DFT results

cubic BaSnO3 (-1% uniaxial strain along [001]) was studied in PBE+SOC, where its V/N equals 15 A^3/atom. Measurements on unstrained BaSnO3 (Pm-3m) find a volume of 13.87 Å³/atom (diffraction). hcp Mg [P63/mmc] (+2% biaxial strain in the (0001) plane) was studied in DFT-PBEsol, where its wavenumber of the lowest-lying optical phonon at the Brillouin zone centre (negative if imaginary) equals 133.2 1/cm. Within DFT (r2SCAN), PbGaSnH [P3m1] (remark: without LO-TO splitting) is found to have a highest optical phonon frequency at Γ of 1350 1/cm. Within DFT-PBE, NaCl [P63/mmc] is found to have a static k value of 7. Measurements on NaCl (NaCl type, Fm-3m) find a static permittivity of 5.77.